First-principles data

Calculations on gamma-nitrogen (N) (at p = 2 GPa) with HSE06+D3 yield an average electron effective mass of 0.98 m_0.

Calculations on Mg2SnHg2S5 in R3m, #160 with OFR2 yield a N(E) within ~0.2 eV of E_F of 0.152 states/eV per atom.

Calculations on RbSmO2 in R-3m, #166 with MACE-MPA-0 (machine-learned potential) yield a heat of formation of -2.74 eV/atom.

Calculations on B4N2PSb in Cm, #8 (-1% (100) biaxial strain) with rev-vdW-DF2 yield a calculated band gap of 0.00 eV.

With r²SCAN+D3(BJ), we obtain for Ti3STe5 in P3m1 (+2% biaxial strain in the (0001) plane) a N(E) within ~0.2 eV of E_F of 0.416 states/eV per atom, an E(ε) − E(0) of 6.316 meV atom⁻¹ and a mean biaxial stress (tension positive) of 1.865 GPa.

Calculations on β-UCdO4 with DFT (PBEsol) yield a lowest zone-centre optic mode frequency (negative when imaginary) of 84.30 cm-1, an average high-frequency dielectric constant of 5.409 and a mean long-wavelength refractive index of 2.326.

Calculations on Ba2ScMoO6 in C2/m, #12 (in the unit cell of Ca2ScMoO6) with DFT (PBEsol) yield a N(E) within ~0.2 eV of E_F of 0.238 states/eV per atom.

Calculations on Ge6SnSi3C6 in Pm, #6 with r²SCAN0 yield a calculated band gap of 1.62 eV.

Calculations on Cd3ZnSe2Te2 in R3m, #160 with Stillinger-Weber (force field) yield a G_H of 24.20 GPa, a VRH Young's modulus of 62.42 GPa, a single-crystal elastic constant C11 of 84.06 GPa, a single-crystal elastic constant C12 of 33.26 GPa, a single-crystal elastic constant C13 of 30.82 GPa and a single-crystal elastic constant C33 of 87.18 GPa.

With DFT (PBEsol), we obtain for MnAlBSnO6 in R3, #146 an average electron effective mass of 0.40 m_0.

With HSE06 hybrid DFT, we obtain for BaCaHg2As2 in P-3m1 a N(E) within ~0.2 eV of E_F of 0.296 states/eV per atom.

With DFT (PBEsol), we obtain for Ti2Nb3Co5 in P4/mmm, #123 a single-crystal elastic constant C33 of 319.7 GPa, a single-crystal elastic constant C44 of 83.98 GPa, a ν_VRH of 0.354, a v_L (polycrystal) of 6.060 km/s, a v_t (polycrystal) of 2.884 km/s and an elastic-constant Debye temperature T_D of 409.1 K.

Calculations on EuFe5 in P6/mmm, #191 with v2-sregTM yield a magnetic moment of 2.68 μB/atom.

Calculations on CsCl-type PuS with vdW-DF2 (remark: without LO-TO splitting) yield an ω_max(Γ) of 127 cm-1.

Calculations on ScBiGa2O6 in P-3 with DFT (PBEsol) yield a harmonic mean of the directional hole effective masses of 2.358 m_0.

Calculations on chalcopyrite AgGaS2 in I-42d with PET-OMat-S+D3(BJ) (machine-learned potential) yield a cell volume per atom of 21.2 Å^3/atom. In experiments on it, the volume is 21.30 Å³/atom (diffraction).

With PET-OMAD-S (machine-learned potential), we obtain for Pd4Tl3 in R-3, #148 a single-crystal elastic constant C44 of 19.21 GPa, a ν_VRH of 0.395, a v_L (polycrystal) of 3.333 km/s, a v_t (polycrystal) of 1.391 km/s and an elastic-constant Debye temperature T_D of 178.4 K.

Calculations on La3Fe2Ge2 in Immm, #71 with DFT (PBEsol) yield an elastic-constant Debye temperature T_D of 239.4 K.

Calculations on LiGeBiSe3 in P3m1 (P3m1 order with 33% unlike pairs) with DFT (PBEsol) yield a calculated band gap of 0.73 eV.

Calculations on MoCu in Pmma, #51 with DFT (PBEsol) yield a N(E) within ~0.2 eV of E_F of 0.744 states/eV per atom and an average Fermi velocity of 3.975 10⁵ m/s.

With r2SCAN meta-GGA, we obtain for TaZnAl2 in P4/mmm, #123 a density ρ of 8.182 g/cm³, an average nearest-neighbor distance of 2.770 Å, an a-axis length of 3.972 Å, a c lattice constant of 3.862 Å and a minimum nearest-neighbour distance for Zn of 2.770 Å.

With r2SCAN meta-GGA, we obtain for Sc2Cu2GeSiSb2 in P-4m2 a cell volume per atom of 18.4 Å^3/atom.

Calculations on Si2BiO3 in Cmcm, #63 with DFT-LDA yield a N(E) within ~0.4 eV of E_F of 0.274 states/eV per atom.

Calculations on YGe3 in Cmcm with DFT (PBEsol) yield a cell volume per atom of 20.0 Å^3/atom.